{"compound": "defect chalcopyrite HgAl2Te4", "method": "HSE06@PBE", "computed E_g (direct) [eV]": 1.926}
{"compound": "beta-PbF2", "system": "at 20 gigapascals", "method": "DFT-LDA", "computed E_g (direct) [eV]": 4.258, "observed": "PbF2 (CaF2 type, Fm-3m) at ambient pressure: band gap = 5.0 eV (approximate)"}
{"compound": "ceria (CeO2)", "space_group": "Fm-3m", "system": "uniaxially strained by -2% along [111]", "method": "WC", "computed E_g (direct) [eV]": 2.076, "observed": "unstrained CeO2 (fluorite, Fm-3m): smallest direct gap = 3.37 eV (powder, diffuse reflectance)"}
{"compound": "zinc blende ZnS", "system": "biaxial ε_∥ = +1.2%, (001) plane", "method": "LDA (VWN)", "computed E_g (direct) [eV]": 1.890, "observed": "unstrained ZnS (β, F-43m): band gap = 3.6 eV (0 K)"}
{"compound": "NaCl-type CaTe", "system": "at 2 gigapascals", "method": "DFT-LDA", "computed E_g (direct) [eV]": 2.396}
{"compound": "AgAlO2", "space_group": "P6_3/mmc", "system": "at 8 gigapascals", "method": "HSE06@PBE", "remark": "doubtful: the step to a band edge, which was taken from another method's bands, may not hold here", "computed E_g (direct) [eV]": 4.011}
{"compound": "Al2PAs", "space_group": "P-4m2", "system": "+1% biaxial strain in the (001) plane", "method": "HSE06@PBE", "computed E_g (direct) [eV]": 2.055}
{"compound": "AlB2N3", "space_group": "I-4m2", "system": "biaxial ε_∥ = +1%, (100) plane", "method": "GW (G₀W₀@PBE)", "computed E_g (direct) [eV]": 5.010}